Compound	Symmetry	Method	Bulk modulus [GPa]	measured
NaCl-type yttrium monosulphide	-	r2SCAN+D4	103	bulk modulus = 93 GPa (powder, high-pressure energy-dispersive XRD)
lakargiite (calcium zirconium trioxide)	-	vdW-DF2	145	bulk modulus = 154 GPa
monoclinic diarsenic tritelluride	-	SCAN	21	bulk modulus = 24 GPa (powder, high-pressure X-ray diffraction)
titanite-type CaSi2O5	-	r2SCANh	186	bulk modulus = 178.2 GPa (titanite structure, A2/a, isothermal, high-pressure phase, K' fixed at 4, high-pressure X-ray diffraction)
PbFeO(BO3)	Pnma	B3LYP	60	-
A15 trimolybdenum silicide	Pm-3n	r2SCAN+D3	274	-
LiYF4	I41/a	r2SCAN+D3	90	bulk modulus = 81 GPa (Voigt average of ultrasonic elastic constants)
dimorphite (tetraarsenic trisulfide)	-	HSEsol	6	bulk modulus = 17 GPa (β, 298 K, isothermal)
szomolnokite (FeSO4·H2O)	C2/c	MS2	49	bulk modulus = 45 GPa (high-pressure diffraction)
spinel nickel(II) chromite	Fd-3m	B3LYP	186	NiCr2O4 (I41/amd): bulk modulus = 183 GPa (powder, 300 K, synchrotron XRD in helium-loaded diamond-anvil cell)
zircon-type holmium vanadate	-	PBE+U	131	bulk modulus = 143 GPa (powder, high-pressure X-ray diffraction in argon)
eulytite (bismuth orthosilicate)	-	rVV10	69	-